Simulation summary

We ran DFT (r2SCAN) on orthorhombic Ge4MgO10Zn (space group Amm2) and found that its formation energy per atom is -1.87 eV atom⁻¹. We ran DFT (r2SCAN) on orthorhombic AuGe4Pd3Sr2 (space group C222) and found that its density is 8.050 g/cm^3, its mean nearest-neighbour distance is 2.697 Å, its cell parameter a is 6.281 Å, its b is 10.27 Å, its c-axis lattice parameter is 6.281 Å and its average nearest-neighbor distance around Pd (CN = 4) is 2.538 Å. Measurements on the (100) surface of Sn (I41/amd) find a work function of 4.4 eV ((100) face). We ran r2SCAN+SOC on the β-tin (100) surface (space group I4_1/amd) (17.3-Å-thick slab) and found that its vacuum work function is 4.10 eV. When a Zn atom occupying a Cd lattice site (Zn_Cd) in cadmium telluride (CdTe) (1/16 substitution) is calculated with PET-MAD-S 1.6 (machine-learned potential), the ΔE_sub is 0.02 eV. We ran DFT (PBE) on a Bi atom occupying a Ti lattice site (Bi_Ti) (site 2 of 2) in tetragonal HfN4Ti2Zr (space group I-4m2) (1/8 substitution) and found that its cell parameter a is 4.491 Å, its c-axis lattice parameter is 8.978 Å, its doped-site bond distance d_avg, averaged over the 6 nearest neighbours is 2.367 Å and its relative change in mean atomic volume is 4.162 %. When the (010) surface of NbW (space group Cmmm) (6.8 Å film) is calculated with DFT (PBE), the average DOS within approximately ±0.2 eV of the Fermi level is 1.024 states/eV per atom. When a sheet of Janus SnSSe (space group P3m1) (1 layer) is calculated with HSEsol (remark: doubtful), the CBM depth below vacuum is 4.96 eV. We ran r2SCAN+SOC on an Au atom occupying a Cu lattice site (Au_Cu) (next to 8 Al and 3 Co) in trigonal Al6CoCu2Ni (space group P3m1) (1/6 substitution) and found that its average DOS within approximately ±0.4 eV of the Fermi level is 0.221 states/eV per atom. In experiments on BaZr0.5Sn0.5O3 (alloy, Pm-3m), the band gap is 4.2 eV (UV-vis diffuse reflectance at room temperature). When tetragonal Ba2O6SnZr (space group P4/mmm) is calculated with DFT-LDA, the calculated max. energy gap near EF is 1.622 eV and the calculated energy gap between occupied and unoccupied states is 1.622 eV. When the (10-10) surface of Pb2CGe (space group P63mc) (10.7 Å film) is calculated with DFT (PBEsol), the average DOS within approximately ±0.2 eV of the Fermi level is 0.400 states/eV per atom. When the (110) surface of Ti2CN (space group P4/mmm) (12.9 Å film) is calculated with DFT (PBE), the surface energy per unit area is 1.39 J m⁻². Experimentally, Cu (Fm-3m) has a volume of 11.50 Å³/atom (diffraction). When hcp copper is calculated with PBE+D3(BJ), the atomic volume is 11.3 Å³ per atom. We ran PBE0 on monoclinic AlB5GaInN8 (space group Pm) and found that its calculated electronic band gap is 4.70 eV. We ran DFT (PBEsol) on the trigonal CdCuS2 (11-20) surface (space group P3m1) (7.6-Å-thick slab) and found that its calculated electronic band gap is 0.00 eV. When the L10 AuNi (110) surface (4.2-Å-thick slab) is calculated with EAM (force field), the surface energy per unit area is 1.32 J m⁻². We ran rev-vdW-DF2 on the (11-20) surface of Pb2SSe (space group R-3m) (8.6 Å film) and found that its CBM depth below vacuum is 3.47 eV. We ran DFT (r2SCAN) on a F atom occupying an O lattice site (F_O) in thenardite (sodium sulfate) (1/16 substitution) and found that its ΔE_sub is 0.97 eV. When the monoclinic CuS4Zn (001) surface (space group P2_1/c) (11.9-Å-thick slab) is calculated with DFT (PBE), the surface energy per unit area is 0.18 J m⁻². When the (11-20) surface of MnSiSb2 (space group P3m1) (5.9 Å film) is calculated with DFT-LDA, the surface energy per unit area is 0.26 J m⁻². We ran MACE-MPA-0 (machine-learned potential) on a neutral Mg monovacancy (V_Mg) in cubic Ag2AlMg (space group Fm-3m) (relative to the pure elements, supercell of 32 atoms) and found that its energy of formation is 0.92 eV. When the orthorhombic GeSiTi (110) surface (space group F222) (4.2-Å-thick slab) is calculated with DFT (r2SCAN), the vacuum work function is 3.88 eV. We ran DFT (PBEsol) on the tetragonal C2NbW (110) surface (space group P4/mmm) (8.8-Å-thick slab) and found that its surface energy per unit area is 1.53 J m⁻². We ran DFT-LDA on the fcc cobalt (110) surface (6.1-Å-thick slab) and found that its total magnetic moment per atom is 1.70 μB/atom. We ran DFT (PBEsol) on the rhombohedral MgO2Zn (11-20) surface (space group R-3m) (4.5-Å-thick slab) and found that its surface energy per unit area is 2.01 J m⁻².